Simulation summary

## monoclinic Ni₂PdPtGe₄ (#6), biaxial ε∥ = -1%, (001) plane
PET-OMat-S (machine-learned potential) results
V/N: 15.2 A^3/atom

## hexagonal tin monocarbide (#186)
PBEsol results
V/N: 15.9 A^3/atom

## orthorhombic NbW₃GeSi₇ (#44)
SevenNet-0 (machine-learned potential) results
V/N: 14.3 A^3/atom

## monoclinic Ti₂ScYO₇ (#5), -2% [100] uniaxial strain
SevenNet-l3i5 (machine-learned potential) results
V/N: 14.2 A^3/atom

## TaVO5 (Pmn21)
PET-OMAD-S (machine-learned potential) results
V/N: 12.9 A^3/atom
lab value: TaVO5 (Pnma): volume 16.19 Å³/atom (diffraction)

## CrNbS2Se2 (P3m1)
rev-vdW-DF2 results
V/N: 18.9 A^3/atom

## hexagonal WSbF (#187), at 1 GPa
rev-vdW-DF2 results
V/N: 17.6 A^3/atom

## rutile tin(IV) oxide (#136), at 6 GPa
LDA results
V/N: 11.6 A^3/atom
lab value: SnO2 (P42/mnm) at ambient pressure: volume 11.92 Å³/atom (diffraction)

## rhombohedral GeSi₄C₄Sn (#160), biaxial ε∥ = +0.8%, (0001) plane
PBE results
V/N: 13.5 A^3/atom

## orthorhombic carborundum (#44), biaxial ε∥ = -4.5%, (001) plane
PBEsol results
V/N: 10.3 A^3/atom
lab value: unstrained SiC (R3m): volume 10.35 Å³/atom (diffraction)

## orthorhombic ordered Mg₀.₅Cd₀.₅Se (#43)
PBEsol results
V/N: 27.1 A^3/atom

## trigonal ordered Sn₀.₂₅Si₀.₇₅ (#156)
PBEsol results
V/N: 23.3 A^3/atom

## Na8InAg3Pb4 (P-6m2)
PET-MAD-S 1.6 (machine-learned potential) results
V/N: 27.9 A^3/atom

## TiO2(B) (C2/m), +1% uniaxial strain along [010]
GFN1-xTB (tight binding) results
V/N: 10.6 A^3/atom
lab value: unstrained TiO2 (P42/mnm): volume 10.41 Å³/atom (diffraction)

## orthorhombic Cu₂CsCl₃ (#63), biaxial ε∥ = +1.5%, (001) plane
r2SCAN results
V/N: 26.7 A^3/atom
lab value: unstrained Cu2CsCl3 (Cmcm): volume 26.35 Å³/atom (diffraction)

## cubic barium metatitanate (#221)
CHGNet 0.3.0 (machine-learned potential) results
V/N: 13.2 A^3/atom
lab value: volume 12.86 Å³/atom (diffraction)